Simulation summary

At the GGA-PBEsol level, AlNbO<sub>4</sub> (P2/c, monoclinic) shows a volume per atom of 10.0 A^3/atom. At the RS-DDH level, CsNaS (R-3m) shows a theoretical band-gap energy of 3.75 eV. At the r2SCAN meta-GGA level, Lu<sub>4</sub>PAsBiSb (P2/m, monoclinic) (at the lattice parameters of Sc<sub>4</sub>PAsBiSb) shows a mean distance to the closest neighbouring atom of 2.773 angstrom and an average nearest-neighbor distance at the 6-coordinate Lu site of 2.836 angstrom. According to TM, LaSbO<sub>4</sub> (C2/c, monoclinic) has an electron effective mass of 0.42 m0. According to r2SCAN+D3(BJ), MgSeO<sub>4</sub> (Pmn2<sub>1</sub>, orthorhombic) has a theoretical minimum direct energy gap of 4.280 eV. At the r2SCAN meta-GGA level, TaIrSi (F-43m) shows a volume per atom of 17.3 A^3/atom. As measured, TaIrSi (Pnma) has a volume of 14.64 Å³/atom (diffraction). At the HSE06+D3(BJ) level, gray As (R-3m) (-3% uniaxial strain along [11-20]) shows a theoretical band-gap energy of 0.00 eV. As measured, unstrained As (grey amorphous) has a band gap of 1.2 eV (300 K). At the r2SCAN meta-GGA level, Ca<sub>2</sub>CuNiGe<sub>2</sub> (P-4m2, tetragonal) shows a density of 4.949 g/cm^3, a mean distance to the closest neighbouring atom of 2.628 angstrom, an a of 4.206 angstrom, a unit-cell parameter c of 6.593 angstrom and an average nearest-neighbor distance at the 4-coordinate Cu site of 2.451 angstrom.